Simulation summary

MnCuZn6 (Fm-3m, cubic) | DFT (r2SCAN) (remark: not the ground state) | calculated band gap: 0.00 eV
CaIr2In2 (I4/mmm) | TPSS | calculated band gap: 0.00 eV
SrCu2GeS4 (I-42m, tetragonal) | rSCAN | volume: 20.4 Å³ per atom [experiment: SrCu2GeS4 (P32): volume 20.81 Å³/atom (diffraction)]
alpha-Bi2SeO5 (Aem2), +3.6% shear strain between [001] and [100] | r2SCAN+D3(BJ) | mean distance to the nearest neighbour: 1.928 Å | shortest distance from O to its first shell of neighbours: 1.695 Å | longest distance from O to its first shell of neighbours: 2.451 Å
Ti4Ir2Co4NiPtAl4 (I-42m, tetragonal) | BEEF-vdW | calculated band gap: 0.00 eV
MgSb4O8 (P-1, triclinic) | r2SCAN+D3(BJ) | hole mass (harmonic mean over directions): 1.428 m_e
ordered In0.75Ga0.25TaO4 (C2, monoclinic) | DFT-PBEsol | hole mass (harmonic mean over directions): 2.191 m_e
AlB3P3As (Cm, monoclinic) | PET-OMat-S (machine-learned potential) | bulk modulus: 118 GPa